crystal  space group  system  functional  remark  result  measured
chalcopyrite copper aluminum selenide  I-42d  -  B3LYP  -  lattice constant a 5.725 Å; lattice constant c 11.184 Å  a = 5.6 Å (chalcopyrite, 300 K)
kesterite copper zinc tin sulphide  -  -  vdW-DF3-opt2  -  formation energy -0.50 eV/atom  formation enthalpy = -468 kJ/mol (at 298 K, by reaction calorimetry from simple sulphides)
melilite-type distrontium magnesium disilicate  -  -  vdW-DF-cx  -  lattice constant a 8.024 Å; lattice constant c 5.158 Å  a = 8.01, c = 5.164 Å (powder X-ray diffraction)
L21 InZrPd2  -  -  r2SCAN+rVV10  -  volume 17.6 Å³/atom  -
orthorhombic Cu2Cs3I5  Pnma  -  r2SCAN0  -  lattice constant a 10.262 Å; lattice constant b 11.709 Å; lattice constant c 14.506 Å  a = 10.147, b = 11.675, c = 14.386 Å (diffraction, on the paper's own axes)
livingstonite (HgSb4S8)  -  -  RPBE  it relaxed far from the starting structure  formation energy -0.18 eV/atom  -
orthorhombic AlO(OH) (aluminium oxide hydroxide)  Pmn2_1  -  PBE+D3  -  bulk modulus 167 GPa  bulk modulus = 152 GPa (powder, static compression)
LiSrAlF6  P-31c  -  r2SCAN+D3  -  isotropic shear modulus 32.4 GPa; isotropic Young's modulus 83.8 GPa; isotropic Poisson's ratio 0.294; elastic constant C11 109 GPa; elastic constant C12 42.3 GPa; elastic constant C13 50.5 GPa  Young's modulus = 109 GPa (trigonal, 300 K)
rock salt strontium monosulfide  Fm-3m  structure relaxed with r2SCAN+rVV10  evGW0  -  calculated least direct gap 5.14 eV  smallest direct gap = 4.83 eV (NaCl type, single crystal, 2 K, direct gap at X point)
orthorhombic SrTa2O6 (strontium metatantalate)  Pnma  -  HSE06+D3  -  lattice constant a 10.958 Å; lattice constant b 7.579 Å; lattice constant c 5.572 Å  a = 11.013, b = 7.632, c = 5.621 Å (diffraction, on the paper's own axes)
orthorhombic ZnSb  Pbca  -  OFR2  -  elastic constant C33 100 GPa; elastic constant C44 22.5 GPa; elastic constant C66 37.1 GPa  -
monoclinic In2Ag2GeSe6  Cc  -  r²SCAN  -  formation energy -0.47 eV/atom  -